DFT results

DFT (r2SCAN) run on Pt₃ZnSb₂ (#63) finished: mean density of states in a window of roughly ±0.4 eV centred on EF = 0.372 states/eV per atom
DFT-PBEsol run on Ag2Sn3PbAs6 (P1) finished: average volume per atom = 27.8 Å^3/atom
DFT (r2SCAN) run on BaBi₂Se₆ (#162) finished: mass per unit volume = 5.725 g/cm³, mean NN distance = 2.731 angstrom, cell parameter a = 7.597 angstrom, lattice constant c = 5.972 angstrom, average distance from the Se site to its 2 nearest neighbors = 2.752 angstrom
B3PW91 run on Ba₂Ni₃O₈ (#12) finished: theoretical VBM–CBM gap = 2.47 eV
DFT-PBEsol run on aluminum arsenide (AlAs), -3% (001) biaxial strain, out-of-plane dimension fixed (remark: without LO-TO splitting) finished: maximum zone-center phonon frequency (no LO-TO splitting) = 382 cm-1; vs measured: unstrained AlAs (zinc blende, F-43m): highest zone-centre phonon = 363 cm⁻¹ (Raman)
DFT-PBEsol run on KLaZrSnO₆ (#82), +2% (110) biaxial strain finished: average volume per atom = 13.8 Å^3/atom
PET-MAD-S 1.6 (machine-learned potential) run on Ni₂Pd₄Cu₃Sn₃ (#156), P = 4 GPa finished: average volume per atom = 14.3 Å^3/atom
GW (G0W0 from HSE06) run on silver(III) oxide (Ag₂O₃) (#43), +2% (100) biaxial strain finished: theoretical VBM–CBM gap = 1.83 eV
r2SCAN+D3(BJ)-ATM run on Ta₃W₃Ti₂ (#71), P = 8 GPa finished: theoretical VBM–CBM gap = 0.00 eV
DFT (r2SCAN) run on NiSbO₂ (#20), ferromagnetic configuration finished: mean density of states in a window of roughly ±0.4 eV centred on EF = 0.128 states/eV per atom, electron spin polarization in an energy window around EF = -67.61 %, highest spin magnetic moment among all atomic sites = 1.013 μ_B
DFT (r2SCAN) run on B₂AsSb (#160) finished: modulus of rigidity (Hill average) = 106.9 GPa, Young's modulus (Voigt–Reuss–Hill average) = 246.5 GPa, elastic modulus C11 = 267.6 GPa, elastic modulus C12 = 47.07 GPa, elastic modulus C13 = 35.29 GPa
OFR2 run on Hf₅Mo₂ (#139) finished: mean density of states in a window of roughly ±0.2 eV centred on EF = 1.185 states/eV per atom
rVV10 run on C₄S₆ (#14), -1% (010) biaxial strain finished: hole effective mass mh* harmonically averaged over directions = 1.730 m_0, E(ε) − E(0) = 0.146 meV/atom, average in-plane stress (tensile positive) = -0.121 GPa
PBEsol+DMFT run on Ta4RhSn (I422) finished: largest paramagnetic-state d-shell local moment at long times = 0.014 μ_B, max. instantaneous d moment = 1.254 μ_B, quasiparticle mass enhancement 1/Z = 1.011
r2SCAN+SOC run on VFe₃ (#221) (remark: doubtful) finished: magnetic moment per atom = 1.19 Bohr magnetons per atom
DFT (r2SCAN) run on Hg2C (Fm-3m) finished: ΔEf = 1.57 eV atom⁻¹
optB88-vdW run on ordered CdTe₀.₇₅S₀.₂₅ (#221) finished: incompressibility = 52 GPa
SevenNet-l3i5 (machine-learned potential) run on Ti₄Co₂AgIn₄ (#10) finished: incompressibility = 91 GPa
r2SCAN+rVV10 run on Hf4PbSe8Te2 (P3m1) finished: mean density of states in a window of roughly ±0.4 eV centred on EF = 0.128 states/eV per atom
SevenNet-l3i5 (machine-learned potential) run on Ti2Ni2Au (P4/mbm) finished: ΔEf = -0.51 eV atom⁻¹
optPBE-vdW run on zirconium germanate (ZrGeO₄) (#8), keeping the TiGeO₄ lattice finished: average electron effective mass = 0.66 m_0
DFT (LDA) run on Mg₃Pd₃P₄ (#215) finished: ΔEf = -0.41 eV atom⁻¹
hybrid DFT (HSE06) run on Mo3Ru3Ga2 (R3m), +1% biaxial strain in the (0001) plane finished: average volume per atom = 14.4 Å^3/atom
vdW-DF-C09 run on HfLi4Zn (F-43m) finished: ΔEf = 0.28 eV atom⁻¹
PBEsol+SOC run on L10 FePt (P4/mmm), at 4 GPa finished: magnetic moment per atom = 1.56 Bohr magnetons per atom; vs measured: FePt (P4/mmm) at ambient pressure: net moment = 1.7 μB/atom
DFT (r2SCAN) run on InGaB₂P₄ (#1) finished: cell parameter a = 7.322 angstrom, length of lattice vector b = 7.322 angstrom, lattice constant c = 7.917 angstrom, mass per unit volume = 4.093 g/cm³, mean NN distance = 2.140 angstrom
PET-MAD-S 1.6 (machine-learned potential) run on VRh3 (Pm-3m), -1.6% biaxial strain in the (001) plane finished: E(ε) − E(0) = 9.313 meV/atom, average in-plane stress (tensile positive) = -7.133 GPa
hybrid DFT (HSE06) run on Ag₃BiSe₄ (#38) finished: theoretical VBM–CBM gap = 0.00 eV
DFT-PBEsol run on Ti3NbCoAl5 (P4mm) finished: mean density of states in a window of roughly ±0.2 eV centred on EF = 0.731 states/eV per atom
GAM run on KTl₂TaSe₄ (#121) (remark: without LO-TO splitting) finished: maximum zone-center phonon frequency (no LO-TO splitting) = 254 cm-1
DFT-PBEsol run on Ti₃Sn (#221), -0.8% (001) biaxial strain finished: E(ε) − E(0) = 0.425 meV/atom, average in-plane stress (tensile positive) = -0.425 GPa
DFT-PBEsol run on B2 cobalt monosilicide, non-spin-polarized finished: mean density of states in a window of roughly ±0.4 eV centred on EF = 0.911 states/eV per atom, relative energy (reference: run with ferromagnetic initial moments) = 11.27 meV per Co atom